Calculated properties

compound, space group, case, theory, cell volume per atom [A^3/atom], experimental value
monoclinic cadmium metasilicate, "P2_1/c, #14", +2% uniaxial strain along [010], PBEsol, 12.8, "unstrained CdSiO3 (P21/c): volume 12.62 Å³/atom (293 K, diffraction)"